Calculations on monoclinic Ca4H6BrCl [C2/m] (biaxially strained by +0.75% in the (010) plane) with PBEsol yield a volume of 14.1 Å³ per atom.
Calculations on tetragonal Cd3SnSe4 [I-42m] (uniaxial [100] strain of -2%) with r2SCAN yield a volume of 31.0 Å³ per atom.
With MACE-MPA-0+D3(BJ) (machine-learned potential), we obtain for trigonal ZrSn2S2Se4 [P3m1] (uniaxial [0001] strain of -2.4%) a volume of 23.8 Å³ per atom.
Calculations on NbInSn [Cmcm] with HSE06 yield a volume of 20.6 Å³ per atom.
Calculations on tetragonal BaMn2SbAs [I4mm] with r2SCAN (remark: not the ground state; doubtful: it relaxed to a cell whose proportions differ from the given one's by over 8%) yield a volume of 26.4 Å³ per atom.
With r2SCAN, we obtain for tetragonal Mo2CuAl [P4/mmm] a volume of 14.4 Å³ per atom.
With r2SCAN, we obtain for trigonal Mg4SnGeO8 [P3m1] a volume of 11.5 Å³ per atom.
Calculations on rhombohedral Cd7S2Se3Te2 [R3m] with HSE06 yield a volume of 29.7 Å³ per atom.
With PET-OMat-S (machine-learned potential), we obtain for tetragonal CsRbCaCl4 [I4mm] (biaxially strained by -2.4% in the (001) plane) a volume of 34.6 Å³ per atom.
With SevenNet-0 (machine-learned potential), we obtain for orthorhombic NiGe [Pnma] (uniaxial [010] strain of -3%) a volume of 13.6 Å³ per atom. Measurements on unstrained NiGe (Pnma) find a volume of 13.40 Å³/atom (diffraction).
Calculations on tetragonal Cu4AgAl5 [P4/mmm] with PET-OMat-S (machine-learned potential) yield a volume of 14.0 Å³ per atom.
Calculations on tetragonal HgCu4 [I4/m] (uniaxial [110] strain of +2%) with HSE06 yield a volume of 13.8 Å³ per atom.
Calculations on cubic YCo4Ga [F-43m] (uniaxial [001] strain of -3%) with PET-OMat-S (machine-learned potential) yield a volume of 13.7 Å³ per atom.
Calculations on HfTi2Pt4P4 [I-42m] with r2SCAN yield a volume of 18.1 Å³ per atom.
Calculations on orthorhombic MnS [Cmc2_1] with PBEsol+U yield a volume of 22.1 Å³ per atom. Measurements on MnS (F-43m) find a volume of 21.95 Å³/atom (diffraction).
With r2SCAN, we obtain for tetragonal AlNb4 [I4/m] a volume of 17.8 Å³ per atom.
Calculations on tetragonal MnCo2Ga3 [P4/mmm] with r²SCAN+rVV10 yield a volume of 12.2 Å³ per atom.
Calculations on CaAg4Zn2 [I4/mmm] with r2SCAN yield a volume of 18.3 Å³ per atom.
With r²SCAN+D3(BJ), we obtain for triclinic ZrAuCl6 [P-1] (biaxially strained by -1% in the (010) plane) a volume of 24.8 Å³ per atom.
With HSEsol, we obtain for orthorhombic Pb2OFBr [Cmme] a volume of 21.2 Å³ per atom.
Calculations on RuCu [Amm2] with AM05 yield a volume of 12.4 Å³ per atom.
With r2SCAN, we obtain for tetragonal CuIn4AlTe8 [P-42m] a volume of 34.4 Å³ per atom.
With HSE06, we obtain for rhombohedral LiNbO3 [R3c] (biaxially strained by -1% in the (11-20) plane) a volume of 10.4 Å³ per atom. Measurements on unstrained LiNbO3 (R3c) find a volume of 10.55 Å³/atom (diffraction).
With PBEsol, we obtain for monoclinic ordered Mg0.75Hg0.25Te [Pm] a volume of 33.7 Å³ per atom.
With MS-PBEl, we obtain for tetragonal TiRh2Al3 [P4/mmm] a volume of 14.3 Å³ per atom.
With SCAN, we obtain for hexagonal HfTe [P-6m2] a volume of 22.8 Å³ per atom.
Calculations on BaSi2 [P4332] (+0.5% uniaxial strain along [001]) with PBEsol yield a volume of 24.7 Å³ per atom. Experimentally, unstrained BaSi2 (P-3m1) has a volume of 25.20 Å³/atom (diffraction).
With PBEsol, we obtain for rock salt BaTe [Fm-3m] (biaxially strained by -1.5% in the (001) plane) a volume of 40.9 Å³ per atom. Experiment gives unstrained BaTe (Fm-3m) a volume of 42.62 Å³/atom (diffraction).
With PBEsol+D3(BJ), we obtain for tetragonal Ga2Se3 [I4_1md] (biaxially strained by +2.4% in the (001) plane) a volume of 27.1 Å³ per atom. In the lab, unstrained Ga2Se3 (Cc) shows a volume of 24.56 Å³/atom (diffraction).
Calculations on ScIn3Ga2N6 [P3m1] with r2SCAN yield a volume of 14.0 Å³ per atom.
Calculations on Ba2IrCu [R3m] with PBEsol yield a volume of 33.5 Å³ per atom.
With HSE06, we obtain for tetragonal NiPt5Co2 [I4/mmm] a volume of 14.2 Å³ per atom.